DFT results

formula & symmetry & experiment & theory & remark & atomic volume [Å³ per atom] \\
\hline
Ni8SnAs2 & P-1 & - & MACE-MPA-0 (machine-learned potential) & - & 13 \\
orthorhombic Ag$_{3}$ZrSe$_{4}$ & Fmm2, orthorhombic & - & HSE & - & 28 \\
rhombohedral Sc$_{4}$IrCu$_{2}$In & R-3m, rhombohedral & - & r²SCAN & - & 18 \\
cubic Mo$_{3}$Rh & Pm-3n, cubic & - & OFR2 & - & 15 \\
MgSnP & P4/nmm & - & SevenNet-0 (machine-learned potential) & - & 27 \\
monoclinic Mg$_{2}$Hf$_{3}$TiO$_{10}$ & Cm, monoclinic & - & GGA-PBEsol & - & 13 \\
Fe2SiGe & P4/mmm & - & GGA-PBEsol & - & 11 \\
Ni3Fe & P4/nmm & Ni3Fe (Pm-3m): volume = 11.14 Å³/atom (diffraction) & GGA-PBEsol & - & 11 \\
cubic TiCu$_{3}$ & Fm-3m, cubic & - & GGA-PBEsol & - & 12 \\
orthorhombic Cu$_{2}$Fe$_{2}$Co$_{2}$SnGe$_{3}$ & Pmm2, orthorhombic & - & GGA-PBEsol & - & 13 \\
orthorhombic ZnHg$_{3}$S$_{2}$TeSe & Imm2, orthorhombic & - & Stillinger-Weber (force field) & - & 26 \\
tetragonal NbTaGe$_{2}$Sb$_{2}$ & P4mm, tetragonal & - & GGA-PBEsol & - & 19 \\
hexagonal La$_{3}$CSb & P6$_{3}$/mmc, hexagonal & - & GGA-PBEsol & - & 26 \\
orthorhombic YZn$_{4}$Ga & Cmmm, orthorhombic & - & PET-OMAD-S (machine-learned potential) & - & 17 \\
TiMo2Al & F-43m & - & EAM (force field) & - & 17 \\
Li3Ba2NbN4 & C2/c & - & GGA-PBEsol & - & 15 \\
SiSn & Pmna & - & r2SCAN+rVV10 & - & 26 \\
MnFe3Ni & I4mm & - & r²SCAN & - & 12 \\
monoclinic PtSiS$_{3}$ & C2/m, monoclinic & - & rev-vdW-DF2 & - & 21 \\
Sr2Ag2Ge & C2/c & - & r²SCAN & - & 26 \\
trigonal niobium hemicarbide (Nb$_{2}$C) & P-3m1, trigonal & - & GGA-PBEsol & - & 14 \\
orthorhombic BrI & Cmcm, orthorhombic & - & rev-vdW-DF2 & doubtful: it relaxed to a cell whose proportions differ from the given one's by over 8% & 36 \\
Au2HgSiSTeSe2 & Cm & - & GGA-PBEsol & - & 25 \\
monoclinic Pb$_{2}$HgSnTeSe$_{3}$ & Pm, monoclinic & - & r²SCAN & - & 29 \\
orthorhombic V$_{3}$GaC & Cmcm, orthorhombic & - & r²SCAN & - & 12 \\
HfNi2As2 & P-3m1 & - & GGA-PBEsol & - & 16 \\
K2AlGaSe4 & C2 & - & AM05 & - & 31 \\
rhombohedral Sr$_{2}$In$_{3}$GaO$_{8}$ & R-3m, rhombohedral & - & GGA-PBEsol & - & 14 \\
tetragonal SrCuGa$_{6}$ & P4/mmm, tetragonal & - & GGA-PBEsol & - & 19 \\
Al2SnSe & I-42d & - & HSE & - & 27 \\
Mg3IrAu2 & P4/mmm & - & GGA-PBEsol & - & 16 \\
cubic tantalum monoboride (TaB) & Fm-3m, cubic & TaB (Cmcm): volume = 11.21 Å³/atom (diffraction) & HSE & - & 12 \\